hcp Y (P63/mmc), +1.5% biaxial strain in the (0001) plane
functional: r²SCAN
density of states N(E) averaged over approximately E$_F$ ± 0.2 eV: 1.837 states/eV per atom
⟨v$_F$⟩: 2.884 10⁵ m/s
free-carrier plasma energy averaged over all directions: 3.900 eV
basal-plane Drude plasma energy ħω_p: 3.199 eV
intraband plasma energy for polarisation parallel to the c axis: 5.016 eV
bulk resistivity × MFP, directional mean: 10.97 10⁻¹⁶ Ω m²

B1 sodium hydride
functional: GGA-PBEsol
bulk modulus B: 24 GPa
expt.: bulk modulus 19 GPa (NaCl)

cubic LiAg$_7$ (Fm$\bar{3}$m)
functional: r²SCAN
density of states N(E) averaged over approximately E$_F$ ± 0.2 eV: 0.278 states/eV per atom
Hill-averaged shear modulus G$_H$: 33.36 GPa
Hill-averaged Young's modulus: 89.15 GPa
C11: 114.7 GPa
C12: 78.58 GPa
C44: 50.31 GPa

tetragonal InAl$_2$P$_2$As (I$\bar{4}$m2)
functional: SCAN
ΔH$_f$: -0.55 eV/atom

AlGaP2 (P-4m2)
functional: MS2
cell volume per atom: 20.6 Å^3/atom

tetragonal SnSi$_5$ (I$\bar{4}$m2)
functional: GFN1-xTB (tight binding)
remark: without LO-TO splitting
ω$_{max}$(Γ): 455 cm-1

rhombohedral RbLaO$_2$ (R$\bar{3}$m), at 7.5 GPa
functional: HSE06@PBE
calculated lowest direct band-gap energy E$_{dir}$: 4.668 eV

trigonal SrGaGeH (P3m1), on the lattice of BaGaGeH
functional: HSE06@PBE
calculated lowest direct band-gap energy E$_{dir}$: 0.708 eV

trigonal Zn$_2$SSe (P3m1)
functional: GGA-PBEsol
calculated lowest direct band-gap energy E$_{dir}$: 1.461 eV

cubic barium fluoride (Fm$\bar{3}$m)
functional: MS2
calculated lowest direct band-gap energy E$_{dir}$: 7.289 eV
expt.: smallest direct gap 11.0 eV (far-UV reflectance)

trigonal Zr$_4$Al$_2$CN (P$\bar{3}$m1), on the lattice of Ti4Al2CN
functional: GGA-PBEsol
⟨d$_{NN}$⟩: 2.293 Å
⟨d$_{NN}$⟩ (Zr site, 3-fold coordination): 2.146 Å

antifluorite Li2S (Fm-3m), -2.4% biaxial strain in the (111) plane
functional: SevenNet-0 (machine-learned potential)
cell volume per atom: 15.0 Å^3/atom
expt.: unstrained Li2S (Fm-3m): volume 15.62 Å³/atom (diffraction)

tetragonal AlBN$_2$ (P$\bar{4}$m2)
functional: GGA-PBEsol
Hill-averaged shear modulus G$_H$: 182.6 GPa
Hill-averaged Young's modulus: 447.1 GPa
C11: 577.0 GPa
C12: 43.79 GPa
C13: 168.4 GPa

hexagonal LiAgGe (P6$_3$/mmc)
functional: DFT-LDA
density of states N(E) averaged over approximately E$_F$ ± 0.2 eV: 0.295 states/eV per atom

SrAlGe (P-6m2)
functional: GGA-PBE
density of states N(E) averaged over approximately E$_F$ ± 0.2 eV: 0.425 states/eV per atom
⟨v$_F$⟩: 5.952 10⁵ m/s

marcasite-type RuP2 (Pnnm)
functional: GW (G0W0@PBEsol)
calculated band gap: 0.69 eV
expt.: optical gap 0.8 eV (300 K, direct)

tetragonal Zr$_2$Ni (I4/mcm)
functional: GGA-PBEsol
bulk resistivity at room temperature: 66.0 μΩ cm

cubic CsSrCl3 (Pm-3m)
functional: r²SCAN
remark: doubtful
hole effective mass (harmonic mean over directions): 2.143 m_e

B2 ZrRu (Pm-3m)
functional: GGA-PBE
cell volume per atom: 17.5 Å^3/atom
expt.: volume 17.21 Å³/atom (diffraction)

monoclinic ZnTeO$_4$ (P2/c)
functional: HSE06@PBE
calculated band gap: 2.74 eV

trigonal BeZnS$_2$ (P3m1), +1% uniaxial strain along [0001]
functional: DFT-LDA
calculated lowest direct band-gap energy E$_{dir}$: 3.116 eV

cubic Cu$_3$SbTe$_4$ (P$\bar{4}$3m)
functional: GGA-PBEsol
mass per unit volume: 7.157 g cm⁻³
⟨d$_{NN}$⟩: 2.693 Å
a-axis length: 5.758 Å
⟨d$_{NN}$⟩ (Sb site, 10-fold coordination): 2.896 Å

cubic ZnO (zinc oxide) (F$\bar{4}$3m), +2.4% uniaxial strain along [110]
functional: GGA-PBEsol
cell volume per atom: 11.8 Å^3/atom
expt.: unstrained ZnO (P63mc): volume 11.90 Å³/atom (298 K, diffraction)

trigonal Ga$_2$NP (P3m1)
functional: GGA-PBEsol
density of states N(E) averaged over approximately E$_F$ ± 0.2 eV: 0.084 states/eV per atom
Hill-averaged shear modulus G$_H$: 56.43 GPa
Hill-averaged Young's modulus: 144.8 GPa
C11: 178.6 GPa
C12: 80.75 GPa
C13: 58.74 GPa